compound, symmetry, system, measured, functional, remark, result
MoV6, -, "(100) film, about 9 Å thick ({332} on the underlying cubic axes), with Ta for the outermost V", -, PBEsol, -, WF 3.79 eV
HgIn4SeTe2, "P2/m, no. 10", "neutral Se vacancy, 32-atom cell, from the pure elements", -, PET-OMat-S (machine-learned potential), -, E_f 1.05 eV
RuMo2Nb3, -, "(010) film, about 14 Å thick ({110} on the underlying cubic axes), with Ag for the outermost Ru", -, HSE06, -, WF 4.48 eV
TiZr3As4, "P3m1, no. 156", "(11-20)-oriented surface, 9.3 Å film", -, r2SCAN+SOC, -, WF 3.99 eV
fergusonite TaLuO4, "C2/c, no. 15", "Sb at the Lu position, 1 in 4", -, r2SCAN+D3(BJ), -, theoretical maximum bandgap in the neighbourhood of the Fermi energy 3.060 eV; theoretical energy of the lowest unoccupied state relative to the highest occupied state 3.060 eV
Cr6Ti7, "R-3m, no. 166", -, -, PBEsol, -, bulk modulus B 173 GPa
Sr4N2HBr, R-3m, "neutral H vacancy, 32-atom cell", -, HSE06, -, theoretical maximum bandgap in the neighbourhood of the Fermi energy 1.451 eV; theoretical energy of the lowest unoccupied state relative to the highest occupied state 1.451 eV; net spin magnetization integrated over the cell 1 μB; largest on-site spin moment 0.021 μB
InGa4PSb4, R3m, "(11-20) surface, 8.6 Å film", -, r2SCAN, -, mean nearest-neighbour distance 2.582 angstrom; z_max − z_min of the slab's atomic positions 7.730 angstrom; shortest interatomic distance 2.369 angstrom
ZnHgBe2Te4, "P3m1, no. 156", "(11-20)-oriented surface, 4.2 Å film", -, HISS, -, E_vac − E_CBM 2.86 eV
WRh2O6, "P42/mnm, no. 136", "(001)-oriented surface, 13.5 Å film", -, r2SCAN, -, surface energy γ 1.65 J/m²
Sc5S2, "C2/c, no. 15", "(001)-oriented surface, 6.2 Å film", -, r2SCAN, -, theoretical band gap Eg 0.00 eV
Cu5Al, P3m1, "Zn substituting for Al (site 1 of 2), 16.7% Zn", -, PBEsol, -, electronic density of states near the Fermi level (within about 0.4 eV) 0.308 states/eV per atom
ZrS3, "P21/m, no. 11", "Fe at the S position (site 1 of 3), 8.33% Fe", "undoped ZrS3 (ZrSe3 type, P21/m): optical gap = 2.2 eV (optical absorption)", CAM-B3LYP, -, theoretical maximum bandgap in the neighbourhood of the Fermi energy 4.010 eV; theoretical energy of the lowest unoccupied state relative to the highest occupied state 4.010 eV; net spin magnetization integrated over the cell 2 μB; largest on-site spin moment 2.722 μB
NbP2, "C2/m, no. 12", "(010)-oriented surface, 9.7 Å film", -, PET-OMat-S (machine-learned potential), -, surface energy γ 1.63 J/m²
GaIn2P2Sb, "Imm2, no. 44", "(010)-oriented surface, 12.5 Å film", -, HSE06, -, theoretical lowest direct band-gap energy E_dir 1.360 eV
LaBrI2, "P21/m, no. 11", -, -, SOGGA, doubtful: it includes the strain energy of another functional's geometry, ΔEf -1.89 eV atom⁻¹
Au2PtMg3, "P4/mmm, no. 123", -, -, HSE12s, -, electronic density of states near the Fermi level (within about 0.2 eV) 0.252 states/eV per atom
Sb4S3SeTe2, R3m, "I substituting for S (site 2 of 3), 4.76% I", -, HSE06+D3(BJ), -, theoretical maximum bandgap in the neighbourhood of the Fermi energy 0.734 eV; theoretical energy of the lowest unoccupied state relative to the highest occupied state 0.000 eV
SnPb4STe4, "Cm, no. 8", "(010)-oriented surface, 9.1 Å film", -, PBEsol, -, E_vac − E_CBM 3.88 eV
GaAl7P3As5, Pm, "neutral Al vacancy (site 6 of 7), 32-atom cell", -, HSE06, -, theoretical maximum bandgap in the neighbourhood of the Fermi energy 1.433 eV; theoretical energy of the lowest unoccupied state relative to the highest occupied state 0.000 eV
stannite ZnCu2GeTe4, -, "vanadium at the Ge position, 1 in 5", -, PBEsol, -, largest on-site spin moment 1.448 μB
SnPb5Se6, "P-3m1, no. 164", "neutral Se vacancy (site 2 of 3), 36-atom cell, from the pure elements", -, PBEsol, -, E_f 2.04 eV
In6Pd6Ca, "Immm, no. 71", -, -, PBEsol, -, electronic density of states near the Fermi level (within about 0.4 eV) 0.493 states/eV per atom; Voigt–Reuss–Hill shear modulus 41.41 GPa; Young's modulus (Voigt–Reuss–Hill average) 111.0 GPa; Poisson's ratio νH in the Hill approximation 0.340
MnKF4, "P21/c, no. 14", "(010)-oriented surface, 11.5 Å film", -, HSE06, -, magnetic moment per atom 0.67 Bohr magnetons per atom
HfSnO4, I-4m2, "neutral Sn vacancy, 30-atom cell, from the pure elements", -, MACE-MPA-0+D3(BJ) (machine-learned potential), -, E_f 11.14 eV
ZrTi2Sn2S10, P3m1, "Br substituting for S (site 6 of 10), 1 in 30", -, r2SCAN+rVV10, doubtful, theoretical maximum bandgap in the neighbourhood of the Fermi energy 0.370 eV
Cu2O, "P43212, no. 96", "(101)-oriented surface, 3.5 Å film", -, BEEF-vdW, -, electronic density of states near the Fermi level (within about 0.2 eV) 0.671 states/eV per atom
Ga4CoRuSc3, "P3, no. 143", "Cd at the Ga position (4-fold site), 1 in 12", -, PET-OMAD-S (machine-learned potential), -, substitution energy E_sub 1.06 eV
Sb2SeTe2, "Pnma, no. 62", -, "Sb2SeTe2 (R-3m): band gap = 0.34 eV (296 K, optical transmission)", r2SCANh, -, theoretical maximum bandgap in the neighbourhood of the Fermi energy 0.897 eV; theoretical energy of the lowest unoccupied state relative to the highest occupied state 0.897 eV
W3VSe8, "Pmm2, no. 25", "neutral W vacancy (site 3 of 3), 24-atom cell", -, rev-vdW-DF2, doubtful, net spin magnetization integrated over the cell 0.081 μB
Rb2K2BeAs2, R-3m, "(11-20) surface, 11.4 Å film", -, PBEsol, -, E_vac − E_CBM 2.11 eV
La3IrIn3Sn2, P-62m, -, -, rev-vdW-DF2, -, electronic density of states near the Fermi level (within about 0.4 eV) 0.438 states/eV per atom